ZrSiC2 in No. 156, neutral C vacancy (site 3 of 6), supercell size: 36 atoms, reference: pure elements
functional: SevenNet-0+D3(BJ) (machine-learned potential)
E_f: 0.91 eV

Ge3Hf3N8 in No. 5
functional: PET-MAD-S 1.6+D3(BJ) (machine-learned potential)
bulk modulus K: 154 GPa

Al2Cd, (100) film, about 9 Å thick ({110} on the underlying cubic axes), with Sn for the outermost Cd
functional: GGA-PBE
remark: doubtful
density of states within about 0.2 eV of the Fermi energy: 0.518 states/eV per atom

(111)-oriented L12 FeNi3 surface in No. 221, thickness t = 6.0 Å
functional: r2SCAN meta-GGA
remark: doubtful: it includes the strain energy of another functional's geometry
E_surf: 2.24 J m⁻²

B4As3N in P-43m
functional: DFT-LDA
atomic volume: 11.1 A^3/atom

RbAuS, (100) film, about 10 Å thick, with Hg for the outermost Au
functional: GGA-PBEsol
work function φ: 3.86 eV

NiBiP in Pca21
functional: AM05
density of states within about 0.4 eV of the Fermi energy: 0.465 states/eV per atom

Ga3Te2Se in No. 8, two-dimensional crystal, 2 ML
functional: PBE0@PBE
calculated Eg^dir: 2.576 eV
experimental value: Ga3Te2Se (alloy, C2/m): band gap 1.78 eV (nanostructure, room-temperature photoluminescence)

cubic SrF2 in Fm-3m, (111) surface, 13.3 Å film
functional: PW91
valence band maximum below the vacuum level: 7.27 eV
experimental value: SrF2 (Fm-3m): ionisation energy 10.96 eV (printed as work function, Fermi energy plus half the gap)

Ba3GaN3, thin (0001)-oriented layer, ≈8-Å-thick layer, indices in the ordered crystal's lattice basis
functional: GGA-PBEsol
electron affinity: 2.36 eV

Pt8Ge3Si5 in Pm, neutral Ge vacancy (next to 2 Ge and 6 Pt), 32-atom cell
functional: GGA-PBE
density of states within about 0.4 eV of the Fermi energy: 0.268 states/eV per atom

Ga2NP in P3m1, neutral P-on-N antisite, under -4.5% of biaxial strain in the (0001) plane, 36-atom cell
functional: GGA-PBE
remark: doubtful: the average over energy may be far from the value at the Fermi level itself, and can even change the other way
density of states within about 0.4 eV of the Fermi energy: 0.094 states/eV per atom

BN in No. 42, two-dimensional crystal, 4 ML
functional: rev-vdW-DF2
electron affinity: 2.22 eV
experimental value: BN (cubic, F-43m): electron affinity -0.3 eV

(10-10)-oriented NaInO2 surface in No. 166, thickness t = 5.7 Å
functional: HSE06@PBE
valence band maximum below the vacuum level: 7.07 eV

Sr2LaRuO6 in No. 148, substitutional Hf on the La site, 1/4 substitution
functional: GGA-PBEsol
remark: not the ground state
calculated occupied-unoccupied gap: 0.000 eV

Ca2ScRuO6 in No. 148
functional: GGA-PBE
magnetic moment per atom: 0.30 μB per atom

FeTeO4F in C2/c
functional: GGA-PBE
remark: not the ground state; doubtful: the gap is so narrow that the bands may be inverted
harmonic mean of the directional hole effective masses: 0.851 mₑ

In6As2PSb3 in P31m
functional: PET-OMAD-S (machine-learned potential)
Voigt–Reuss–Hill shear modulus: 20.25 GPa
Hill-averaged Young's modulus: 53.09 GPa
highest Γ-point phonon frequency of the simulation cell: 294.4 cm⁻¹
In2PSb–In2AsSb mixing energy (P3m1 endmembers as reference): -1.245 meV/atom
polycrystalline Poisson's ratio ν (Hill average): 0.311
Vickers hardness HV from an empirical formula: 3.057 GPa

Fe3Ni2 in R-3m
functional: GGA-PBE
atomic volume: 11.6 A^3/atom

C, substitutional B dopant in a sheet, 1/54 substitution
functional: GGA-PBE
remark: doubtful: the k-mesh, or the interpolation on it, may be too coarse
ΔE_sub: 0.58 eV

Ga2AlAs2Sb in No. 8
functional: HSE06@PBE
calculated largest eigenvalue gap in the neighborhood of the Fermi level: 1.125 eV
calculated occupied-unoccupied gap: 1.125 eV

ZrTi3Li4 in I4mm
functional: GGA-PBEsol
density of states within about 0.4 eV of the Fermi energy: 0.797 states/eV per atom
ZrLi–TiLi mixing energy (P4/nmm endmembers as reference): 16.26 meV/atom

MoReS4 in No. 12, two-dimensional crystal, 2 ML
functional: rev-vdW-DF2
density of states within about 0.2 eV of the Fermi energy: 0.452 states/eV per atom

3R-MoSSe in R3m, sheet, 2 layers
functional: r2SCAN meta-GGA
remark: doubtful
electron affinity: 5.03 eV